Simulation summary

NaVSi2O6 (C2/c); PBE+U; elastic constant C33: 258 GPa; elastic constant C44: 62.3 GPa; elastic constant C66: 88.0 GPa
monoclinic ZrO2; HSE06; calculated least direct gap: 5.34 eV [experiment: smallest direct gap = 5.3 eV (monoclinic, electron energy loss spectroscopy)]
red bronze KMo3O9 (C2/m); HSEsol; net magnetic moment: 0.00 μB per atom
α-MoO3 (Pnma); PBE (remark: it relaxed far from the starting structure); volume: 15.2 Å³ per atom [experiment: volume = 12.68 Å³/atom (diffraction)]
Ba2CuTeO6 (C2/m); rVV10; volume: 14.9 Å³ per atom [experiment: Ba2CuTeO6 (I4/m): volume = 13.50 Å³/atom (diffraction)]
CaBi2 (Cmcm); AM05; volume: 30.0 Å³ per atom [experiment: volume = 30.82 Å³/atom (diffraction)]
Li2Pd3B (P4_332); BEEF-vdW; lattice constant a: 6.867 Å [experiment: a = 6.753 Å]
GdPd3 (Pm-3m); RPBE; spin moment of Gd: 6.95 μB
beta-FeSe (P4/nmm); revPBE; volume: 30.4 Å³ per atom [experiment: volume = 19.65 Å³/atom (293 K, diffraction)]
rhombohedral BiI3; r2SCAN; volume: 46.4 Å³ per atom [experiment: volume = 42.23 Å³/atom (diffraction)]
ZnSO4·7H2O (P2_12_12_1); LDA; calculated band gap: 4.73 eV
La2S3 (Pnma); HSE06; Debye temperature: 304 K [experiment: Debye temperature = 317 K (α)]